KB21H18 (C2): theory against experiment

### Volume
| source | value | notes |
|---|---|---|
| r2SCAN meta-GGA | 9.41 Å³/atom | calculated |
| lab | 9.38 Å³/atom | diffraction |